formula	space group	system	theory	remark	result	experimental value
cupric oxide	-	free-standing 2D crystal, +1.2% uniaxial strain in its plane, at right angles to a shortest lattice vector	DFT (PBEsol)	doubtful	E$_{strained}$ − E$_{unstrained}$ 0.673 meV per atom	-
Fe$_2$CoNi	I$\bar{4}$m2, No. 119	-2.4% uniaxial strain along [110]	PET-OMat-S (machine-learned potential)	-	E$_{strained}$ − E$_{unstrained}$ 5.023 meV per atom; uniaxial stress (tension positive) -6.063 GPa	-
scandium tantalate	P$\bar{4}$m2, No. 115	-	DFT (PBE)	-	length of lattice vector a 3.514 Å; c 5.247 Å; calculated density 7.428 g/cm^3; mean nearest-neighbor separation 2.019 Å	-
Ta$_5$Al$_2$C$_3$	R$\bar{3}$m, No. 166	-	PET-OMat-S (machine-learned potential)	-	shear modulus (VRH average) 124.6 GPa; aggregate Young's modulus Y (VRH) 310.7 GPa; elastic stiffness coefficient c$_{11}$ 354.8 GPa; elastic stiffness coefficient c$_{12}$ 111.8 GPa; elastic stiffness coefficient c$_{13}$ 145.0 GPa; elastic stiffness coefficient c$_{33}$ 329.4 GPa	-
Sr$_2$SnZrO$_6$	Amm2, No. 38	at 4 GPa	DFT (PBE)	-	maximum first-shell bond length around strontium 2.939 Å; volumetric strain -2.545 %	-
Cu4InGa3O8	P-3m1	+1.5% shear strain between [11-20] and [0001]	DFT (PBEsol)	doubtful	hole effective mass (harmonic mean over directions) 3.183 m_e	-
MgZn$_2$O$_3$	P6$_3$mc, No. 186	-	DFT (PBE)	-	length of lattice vector a 3.295 Å; c 15.73 Å; calculated density 4.560 g/cm^3; mean nearest-neighbor separation 1.998 Å; distance from magnesium to the closest atom in its first coordination shell 1.985 Å; maximum first-shell bond length around magnesium 2.001 Å	-
alpha-manganese sulfide	-	+2.4% biaxial strain in the (001) plane	DFT (PBE)	not the ground state	net magnetic moment μ 2.31 μ_B/atom	-
Cd4Te3Se	P-43m	+1% biaxial strain in the (111) plane	SevenNet-l3i5 (machine-learned potential)	-	E$_{strained}$ − E$_{unstrained}$ 1.376 meV per atom; average in-plane stress (tensile positive) 0.628 GPa	-
InPS$_4$	I$\bar{4}$, No. 82	+3% uniaxial strain along [001]	DFT (PBEsol)	-	cell volume per atom 23.8 Å3/atom	unstrained InPS4 (I-4): volume = 23.87 Å³/atom (diffraction)
iron monoantimonide	Cmcm, No. 63	-0.8% biaxial strain in the (001) plane	DFT (PBEsol)	-	cell volume per atom 16.6 Å3/atom	-
CoPtNi	P3m1	-	DFT (PBEsol)	-	DOS within ~0.2 eV of E$_F$ 1.173 states/eV per atom; mean Fermi velocity ⟨v$_F$⟩ 3.267 10⁵ m/s; spin polarization near the Fermi level -70.41 %; maximum local spin moment 1.813 μB; directionally averaged bare plasma frequency 6.649 eV; intraband plasma frequency ω$_p$ (E ∥ ab) 7.177 eV	-
KO$_3$Br	R3m, No. 160	-	DFT (PBE)	-	frequency of the lowest Γ-point optical mode (negative values denote imaginary frequencies) 66.84 1/cm; mean high-frequency relative permittivity 2.721; n$_∞$ (orientational average) 1.650; optical birefringence (extraordinary minus ordinary) -0.141	refractive index = 1.678 (trigonal, at 589 nm, in the basal plane)
face-centered cubic gold	-	+4.5% biaxial strain in the (001) plane	DFT (PBE)	-	DOS within ~0.2 eV of E$_F$ 0.292 states/eV per atom; mean Fermi velocity ⟨v$_F$⟩ 13.46 10⁵ m/s; average in-plane stress (tensile positive) 0.764 GPa	-
NbWCN	Pmma, No. 51	-4.5% biaxial strain in the (001) plane	DFT (PBEsol)	-	DOS within ~0.2 eV of E$_F$ 0.229 states/eV per atom; E$_{strained}$ − E$_{unstrained}$ 104.4 meV per atom; average in-plane stress (tensile positive) -37.94 GPa	-
KInH$_2$O$_2$	Pm, No. 6	-	DFT (PBEsol)	-	heat of formation -1.12 eV/atom	-
Mn2P	P-62m	no spin	DFT-LDA	doubtful: the average over energy may be far from the value at the Fermi level itself, and can even change the other way	DOS within ~0.2 eV of E$_F$ 1.059 states/eV per atom	-
HfSi$_2$O$_6$	C2, No. 5	-	DFT (PBE)	-	calculated bandgap 5.03 eV	-
TiMoN$_2$	P$\bar{3}$m1, No. 164	-	PBEsol+SOC	-	heat of formation -1.20 eV/atom	-
ordered CoGe$_{0.5}$Si$_{0.5}$	P2$_1$, No. 4	-1.5% uniaxial strain along [100]	MACE-MPA-0+D3(BJ) (machine-learned potential)	-	cell volume per atom 11.1 Å3/atom	-
SnGe3	P-6m2	+2% biaxial strain in the (0001) plane, other dimensions held	GFN1-xTB (tight binding)	-	E$_{strained}$ − E$_{unstrained}$ 9.254 meV per atom; average in-plane stress (tensile positive) 2.619 GPa	-
ordered W$_{0.5}$Mo$_{0.5}$SSe	Pm, No. 6	+2% biaxial strain in the (001) plane	rev-vdW-DF2	doubtful: it includes the strain energy of another functional's geometry	E$_{strained}$ − E$_{unstrained}$ 0.697 meV per atom	-
NiFe	Fmmm, No. 69	-	DFT (PBEsol)	-	cell volume per atom 10.8 Å3/atom	NiFe (P4/mmm): volume = 11.49 Å³/atom (diffraction)
HfSO$_4$	-	free-standing 2D crystal	DFT (PBEsol)	-	electron affinity (EA) 4.96 eV	-